Calculated properties

* WYN3 (100) (Ama2, #40), 7.5 Å thin film: TM calculated direct band gap 2.486 eV
* Ni3Fe2Mn5 (110) (P4/mmm, #123), 4.0 Å thin film: DFT (r2SCAN) average DOS within approximately ±0.2 eV of the Fermi level 0.662 states/eV per atom, DOS spin polarization near E_F -35.05 %, maximum spin magnetic moment on a single atom 4.111 Bohr magnetons
* SnK2RbSb3 (010) (Cm, #8), 8.6 Å thin film: DFT (LDA) (remark: doubtful: it includes the strain energy of another functional's geometry) surface formation energy 0.48 J/m2
* copper(I) tetracyanoborate (P-43m, #215): hybrid DFT (HSE06) calculated largest gap near E_F 4.821 eV, calculated ε(lowest unoccupied) − ε(highest occupied) 4.821 eV
* Mg5STe4 (100) (I-4m2, #119), 9.0 Å thin film: SCAN (remark: doubtful: it includes the strain energy of another functional's geometry) surface formation energy 0.40 J/m2
* Zn3Zr2 (100) (P4/mbm, #127), 12.9 Å thin film: MACE-MPA-0 (machine-learned potential) surface formation energy 1.61 J/m2
* GaCu2Zr (110) (Fm-3m, #225), 8.7 Å thin film: HISS calculated energy gap 0.00 eV
* Cd4MgSTe4 (P1): PBEsol0 calculated energy gap 2.12 eV
* Heusler AlCu2Ti, substitutional manganese impurity at the titanium site, sublattice concentration 1/8: r2SCAN+rVV10 (remark: doubtful: it includes the strain energy of another functional's geometry) ΔE_sub 0.61 eV
* Nb5Ta2 (R-3m, #166): DFT (r2SCAN) V/N 18.0 Å³ per atom
* InGaSb2 (R3m), neutral Sb-on-Ga antisite (site 1 of 2), 32-atom cell, from the pure elements: PET-OMAD-S (machine-learned potential) E_form 1.01 eV
* Mo3K2As3 (P-6m2, #187), substitutional tungsten impurity at the molybdenum site (site 2 of 2), sublattice concentration 1/12: DFT-PBEsol ΔE_sub 0.32 eV
* RuZn2Si, (10-10) film, about 10 Å thick (on the ordered crystal's own axes), with Co for the outermost Ru: DFT-PBEsol (remark: doubtful) average DOS within approximately ±0.2 eV of the Fermi level 0.424 states/eV per atom
* Rh3Ru (100) (I4/mmm, #139), 5.7 Å thin film: DFT-PBEsol surface formation energy 2.99 J/m2
* Al8Ni4Co2RuIr (Fmm2, #42): PET-OMat-S (machine-learned potential) enthalpy of formation -0.68 eV per atom
* Ta4Ir5Zn (P4/mmm), neutral Zn vacancy, 40-atom cell: r2SCAN+SOC average DOS within approximately ±0.4 eV of the Fermi level 0.741 states/eV per atom
* Rh4SrP3 (P4/mmm, #123), substitutional selenium impurity at the phosphorus site (4-fold site), sublattice concentration 1/12: rev-vdW-DF2 average DOS within approximately ±0.4 eV of the Fermi level 0.391 states/eV per atom
* Bi3La4Mg4SbO2 (Amm2, #38): DFT-PBEsol V/N 23.7 Å³ per atom
* PbTe3 (P4/nmm, #129): mBEEF average DOS within approximately ±0.4 eV of the Fermi level 0.485 states/eV per atom
* InLa2Si2 (P4/mbm, #127), neutral silicon vacancy defect, 30-site supercell, all Δμ = 0 relative to the elemental phases: rMS-RPBEl (remark: doubtful: it includes the strain energy of another functional's geometry) E_form 1.18 eV
* TaZr3Te8 (R-3m, #166), neutral zirconium vacancy defect, 24-site supercell, all Δμ = 0 relative to the elemental phases: PET-OMat-S (machine-learned potential) (remark: doubtful: it includes the strain energy of another functional's geometry) E_form 4.25 eV
* Zn4S2SeTe (Pmm2, #25): DFT-PBEsol calculated largest gap near E_F 0.933 eV, calculated ε(lowest unoccupied) − ε(highest occupied) 0.933 eV
* Ru7Nb6 (10-11) (R-3m, #166), 4.4 Å thin film: DFT (r2SCAN) surface formation energy 2.64 J/m2
* HfCu2P2 (P-3m1, #164): DFT (r2SCAN) lattice parameter along the a axis 3.783 angstrom, c lattice constant 6.131 angstrom [observed: a = 3.799, c = 6.16 Å (powder)]